First-principles data

DFT-PBE run on Ag6AlSn (Pmm2) finished: cell parameter a = 4.732 Å, cell parameter along the b axis = 6.030 Å, lattice parameter c = 5.134 Å
DFT-PBEsol run on zinc-blende GaN finished: cell parameter a = 4.498 Å, crystal density = 6.110 g/cm³, mean nearest-neighbour (NN) spacing = 1.948 Å, smallest interatomic separation = 1.948 Å [measured: a = 4.52 Å (β), density 6.095 g/cm³ (zincblende)]
DFT-PBEsol run on Ga1 Ti2 (P63/mmc, #194) finished: cell parameter a = 4.479 Å, lattice parameter c = 5.395 Å, crystal density = 5.863 g/cm³, mean nearest-neighbour (NN) spacing = 2.623 Å, smallest interatomic separation = 2.586 Å [measured: a = 4.514 Å (B8_2 (Ni2In type))]
DFT-PBEsol run on F2 Li3 Mn1 O2 (Cmmm, #65) finished: cell parameter a = 5.683 Å, cell parameter along the b axis = 8.765 Å, lattice parameter c = 2.777 Å
DFT-PBEsol run on SC16 GaAs (Pa-3) finished: cell parameter a = 6.959 Å
DFT-PBEsol run on H4 K2 Mg1 (I4/mmm, #139), Sr dopant on a K site (SrK), doped at 1 in 18, biaxially strained by +3.6% in the (001) plane finished: cell parameter a = 4.135 Å, lattice parameter c = 13.18 Å, average nearest-neighbor distance at the 9-coordinate dopant site = 2.609 Å, change in average atomic volume = 0.003 %
DFT-PBE run on Ge1 Te1 Zr1 (P4/nmm, #129) finished: cell parameter a = 3.897 Å, lattice parameter c = 8.682 Å, crystal density = 7.341 g/cm³, mean nearest-neighbour (NN) spacing = 2.880 Å, smallest interatomic separation = 2.756 Å [measured: a = 3.866, c = 8.599 Å (tetragonal ZrSiS-type, single crystal, X-ray diffraction), density 7.66 g/cm³ (tetragonal, X-ray density)]
DFT-PBE run on O6 Sc1 Sr2 V1 (I4/m, #87) finished: cell parameter a = 5.587 Å, lattice parameter c = 7.982 Å
rev-vdW-DF2 run on Br2 Mo1 O2 (Cc, #9) finished: cell parameter a = 15.54 Å, cell parameter along the b axis = 3.907 Å, lattice parameter c = 7.651 Å, crystal density = 4.243 g/cm³, mean nearest-neighbour (NN) spacing = 2.039 Å, conventional unit cell angle β = 104.1 deg [measured: a = 15.223, b = 3.906, c = 7.711 Å (295 K, on the paper's own axes)]
DFT-PBE run on Co3 Ir3 Mo1 Ti1 (Pm, #6), Ru dopant on an Ir site (RuIr) (site 1 of 3), dopant: Ru, 16.7% finished: cell parameter a = 5.336 Å, cell parameter along the b axis = 4.258 Å, lattice parameter c = 5.319 Å, average nearest-neighbor distance at the 12-coordinate dopant site = 2.648 Å, change in average atomic volume = -0.317 %
DFT-PBEsol run on Ge1 N4 Si2 (P21/m, #11), Al dopant on a Si site (AlSi) (site 2 of 2), substitution level 1/8 finished: cell parameter a = 7.808 Å, cell parameter along the b axis = 2.979 Å, lattice parameter c = 7.824 Å, average nearest-neighbor distance at the 4-coordinate dopant site = 1.832 Å, change in average atomic volume = 1.687 %
DFT-PBEsol run on C1 Hf2 N3 Zr2 (R3m, #160) finished: cell parameter a = 3.222 Å, lattice parameter c = 31.53 Å
DFT-PBEsol run on Ga2NAs (R3m) finished: cell parameter a = 3.575 Å, lattice parameter c = 18.07 Å
DFT-PBEsol run on Ge1 Si1 Zr1 (C2/c, #15) finished: cell parameter a = 5.135 Å, cell parameter along the b axis = 8.745 Å, lattice parameter c = 5.192 Å, crystal density = 6.289 g/cm³, mean nearest-neighbour (NN) spacing = 2.680 Å, conventional unit cell angle β = 119.6 deg
PBE+D3(BJ) run on Ga1 In3 Se2 Te2 (P3m1, #156), I dopant on a Te site (ITe) (next to 3 In), dopant: I, 12.5% finished: cell parameter a = 4.107 Å, lattice parameter c = 16.98 Å, average nearest-neighbor distance at the 3-coordinate dopant site = 2.975 Å, change in average atomic volume = 0.708 %
DFT-PBE run on YSc2N3 (C2/m) finished: cell parameter a = 17.08 Å, cell parameter along the b axis = 3.290 Å, lattice parameter c = 5.715 Å
DFT-PBEsol run on Ga1 In1 O4 Zn1 (Imma, #74) finished: cell parameter a = 6.048 Å, cell parameter along the b axis = 6.187 Å, lattice parameter c = 8.656 Å, crystal density = 6.437 g/cm³, mean nearest-neighbour (NN) spacing = 2.022 Å, average distance from In to its 6 nearest neighbors = 2.153 Å [measured: Ga1 In1 O4 Zn1 (R-3m): density 6.1 g/cm³ (single crystal, epitaxial film, X-ray reflectivity)]
DFT-PBE run on Ga9 In2 N12 Y1 (P1, #1) finished: cell parameter a = 6.323 Å, cell parameter along the b axis = 6.677 Å, lattice parameter c = 8.539 Å
r2SCAN+D3(BJ) run on S4 Sn1 Zr1 (P3m1, #156), Ga dopant on a Sn site (GaSn), substitution level 1/4 finished: cell parameter a = 3.646 Å, lattice parameter c = 11.59 Å, average nearest-neighbor distance at the 6-coordinate dopant site = 2.494 Å, change in average atomic volume = -3.160 %
DFT-PBEsol run on rubidium magnesium hydride (Pm-3m), K at the Rb position, sublattice concentration 1/8 finished: cell parameter a = 4.055 Å, average nearest-neighbor distance at the 12-coordinate dopant site = 2.846 Å, change in average atomic volume = -0.801 %
DFT-PBE run on Au1 Co1 Si4 (R-3m, #166) finished: cell parameter a = 3.910 Å, lattice parameter c = 20.86 Å, crystal density = 6.641 g/cm³, mean nearest-neighbour (NN) spacing = 2.357 Å, smallest interatomic separation = 2.282 Å
r2SCAN+D3(BJ) run on Hf1 S1 Se1 (P-6m2, #187) finished: cell parameter a = 3.579 Å, lattice parameter c = 12.73 Å
PBE+D3(BJ) run on trigonal Te (P3221, #154), substitutional Bi impurity (BiTe), doped at 1 in 27, biaxially strained by +1% in the (0001) plane finished: cell parameter a = 4.353 Å
DFT-PBEsol run on Hf3 O8 Zr1 (Amm2, #38), vanadium dopant on a Hf site (site 2 of 2), substitution level 1/6 finished: cell parameter a = 3.556 Å, cell parameter along the b axis = 7.133 Å, lattice parameter c = 10.11 Å, average nearest-neighbor distance at the 4-coordinate dopant site = 1.852 Å, change in average atomic volume = -1.639 %